DFT results

trigonal Pb2CdBr6 (P-3) by optB86b-vdW -> magnetic moment 0.00 μB/atom
cubic CrFe4Si3 (Im-3m) by DFT (PBE) -> magnetic moment 0.00 μB/atom
CaGeF6 (Pna21) by HSE06 hybrid DFT -> magnetic moment 0.00 μB/atom
NiBO3 (R-3) by DFT (PBE) -> magnetic moment 0.00 μB/atom
tetragonal UPS (P4/nmm) by r2SCAN meta-GGA (remark: the magnetic order is undecided) -> magnetic moment 0.85 μB/atom [experimental value: saturation moment per atom 0.3433 μB (single crystal, 20 K, vibrating-sample magnetometry)]
rhombohedral Mg3SiTe (R3c) by DFT (PBE) -> magnetic moment 0.00 μB/atom
CsNa2AuS2 (I4mm) by HSE06 hybrid DFT -> magnetic moment 0.00 μB/atom
trigonal Ba2IrVS6 (P-3m1) by r2SCAN+rVV10 -> magnetic moment 0.00 μB/atom
orthorhombic Ca2ThO4 (Cmcm) by r2SCAN+rVV10 -> magnetic moment 0.00 μB/atom
monoclinic K2MnO3 (C2/c) by r2SCAN+U -> magnetic moment 0.00 μB/atom
tetragonal SrPr2Sc2O7 (I4/mmm) by r2SCAN meta-GGA (remark: 4f moments left out) -> magnetic moment 0.00 μB/atom
monoclinic Cu2TiTe3 (C2/m) by DFT (PBE) -> magnetic moment 0.00 μB/atom